| Crystal | Space group | System | Method | Remark | Result | lab value |
|---|---|---|---|---|---|---|
| monoclinic Ti$_2$HgCl$_4$ | C2/m, No. 12 | under 1 GPa | r²SCAN+D3(BJ) | - | minimum optical phonon frequency ω$_{min}$ at the Γ point (imaginary modes negative) 14.97 cm⁻¹ | - |
| orthorhombic Sn$_3$ZnO$_4$ | Amm2, No. 38 | - | r²SCAN+rVV10 | without LO-TO splitting | top zone-centre optical mode 532 cm⁻¹ | - |
| monoclinic SrMgAg$_2$AlIn | C2/m, No. 12 | - | HSE06 | - | heat of formation -0.3 eV per atom | - |
| SrLiSF | P4/nmm | - | PBEsol | - | polycrystalline shear modulus in the Voigt-Reuss-Hill approximation 34.26 GPa; Young's modulus (Voigt–Reuss–Hill average) 84.95 GPa; c$_{11}$ 116.8 GPa; c$_{12}$ 19.57 GPa; c$_{13}$ 35.89 GPa | - |
| MgZnO2 | P4/mmm | at 5 GPa | PBEsol | - | V/N 9 A^3/atom | - |
| CrMn2Pt | P4/mmm | - | optB88-vdW | doubtful | magnetization M 0.5 μB per atom | - |
| monoclinic Cs$_2$BaCaZnSe$_4$ | Cm, No. 8 | - | DD-r²SCANH | - | computed E$_g$ (direct) 3.463 eV | - |
| cubic MgLaCuZn | F$\bar{4}$3m, No. 216 | - | r2SCAN | - | resistivity ρ at 300 K 39 μΩ cm | - |
| tetragonal ScZrV$_2$As$_2$ | I4mm, No. 107 | - | HSE12s | - | computed E$_{gap}$ 0.0 eV | - |
| trigonal GeSi$_{10}$C | P3m1, No. 156 | - | PET-OMat-S (machine-learned potential) | - | V/N 19 A^3/atom | - |
| monoclinic ordered TaGe$_{0.75}$Sn$_{0.25}$ | Pm, No. 6 | - | r²SCAN-L | - | electronic density of states near the Fermi level (within about 0.2 eV) 0.553 states/eV per atom | - |
| GaVO4 | F-43m | - | r²SCANh | - | computed E$_g$ (direct) 5.134 eV | - |
| rock-salt strontium oxide | Fm$\bar{3}$m, No. 225 | under 8 GPa | AM05 | - | V/N 16 A^3/atom | SrO (Fm-3m) at ambient pressure: volume 17.18 Å³/atom (diffraction) |
| rhombohedral ScCa$_2$BiO$_6$ | R3, No. 146 | [0001], [11$\bar{2}$0] shear strain component = +1.12% | PBEsol | - | E$_{strain}$ 0.358 meV atom⁻¹; τ$_{shear}$ 0.779 GPa | - |
| NaInSe2 | P-3m1 | -3% biaxial strain in the (0001) plane, other dimensions held | PET-OMat-S (machine-learned potential) | - | E$_{strain}$ 15.74 meV atom⁻¹; average in-plane stress (tensile positive) -3.659 GPa | - |
| rhombohedral NbRu$_3$Si$_4$ | R3, No. 146 | - | MACE-MPA-0 (machine-learned potential) | - | heat of formation -0.6 eV per atom | - |
| Mg3HgTe4 | P-43m | +3% uniaxial strain along [001] | WC | - | V/N 34 A^3/atom | - |
| orthorhombic Al$_3$PAs$_2$ | Pmm2, No. 25 | - | LDA | - | harmonic average of the effective mass of holes over crystal directions 0.397 m₀ | - |
| rhombohedral CaHgCl$_2$ | R$\bar{3}$m, No. 166 | [0001], [11$\bar{2}$0] shear strain component = +1.12% | PBEsol | - | computed E$_{gap}$ 3.0 eV | - |
| hexagonal CePt$_5$ | P6/mmm, No. 191 | - | r²SCAN-L | - | V/N 19 A^3/atom | volume 18.19 Å³/atom (diffraction) |
| Ag2BiGaTe4 | I-4 | - | MACE-MPA-0 (machine-learned potential) | without LO-TO splitting | top zone-centre optical mode 152 cm⁻¹ | - |
| tetragonal TaZr$_2$CN$_2$ | I4mm, No. 107 | - | PBEsol | - | c$_{33}$ 615.8 GPa; c$_{44}$ 135.5 GPa; intraband plasma frequency ω$_p$ (isotropic average) 6.798 eV; ω$_p$ (basal plane) 7.793 eV; Drude plasma energy ħω_p along the c axis 4.144 eV; bulk resistivity × MFP, directional mean 9.282 10⁻¹⁶ Ω m² | - |
| rhombohedral ordered Pt$_3$Te$_{1.5}$Se$_{0.5}$ | R3, No. 146 | - | r2SCAN | - | volumetric mass density 13.11 g/cc; average nearest-neighbor distance 2.621 Å; cell length a 6.694 Å; lattice parameter c 15.98 Å; average of the 8 shortest interatomic distances from the Pt site 2.756 Å | - |
| tetragonal ordered LiSn$_{0.5}$Ge$_{0.5}$S$_2$ | I$\bar{4}$2m, No. 121 | - | PBEsol | - | harmonic average of the effective mass of holes over crystal directions 1.166 m₀ | - |
| L12 HfPt$_3$ | - | - | r2SCAN | - | cell length a 4.007 Å; volumetric mass density 19.71 g/cc; average nearest-neighbor distance 2.833 Å; mean interatomic distance between hafnium and its 12 nearest neighbouring atoms 2.833 Å | - |
| hexagonal CaAuAs | P$\bar{6}$m2, No. 187 | uniaxial [1$\bar{1}$00] strain of +4.5%, laterally clamped | PBEsol | - | electronic density of states near the Fermi level (within about 0.2 eV) 0.290 states/eV per atom; average electron speed at the Fermi level 4.150 10⁵ m/s; E$_{strain}$ 19.37 meV atom⁻¹; uniaxial tensile stress (negative in compression) 5.828 GPa | - |
| Au6SnSb | Fm-3m | - | HSE06 | - | electronic density of states near the Fermi level (within about 0.2 eV) 0.282 states/eV per atom | - |
| hexagonal RbZnP | P$\bar{6}$m2, No. 187 | - | PET-OMat-S (machine-learned potential) | - | heat of formation -0.4 eV per atom | - |
| monoclinic ordered Ba$_{0.2}$Sr$_{0.6}$Ca$_{0.2}$O | Cm, No. 8 | - | HSE06 | - | V/N 17 A^3/atom | - |
| La2Mn2O3Te2 | I4/mmm | -2.4% biaxial strain in the (100) plane | PBEsol | - | magnetization M 0.0 μB per atom | - |
| NaY2AgSe4 | P2/m | at 4 GPa | r2SCAN | - | cell length a 6.919 Å; lattice parameter b 4.064 Å; lattice parameter c 7.024 Å; volumetric mass density 5.590 g/cc; average nearest-neighbor distance 2.838 Å; minimum first-shell coordination distance d$_{min}$ of Ag 2.861 Å | - |
| Ag2ScGaSe2Te2 | C2 | - | r2SCAN | - | minimum optical phonon frequency ω$_{min}$ at the Γ point (imaginary modes negative) 23.40 cm⁻¹ | - |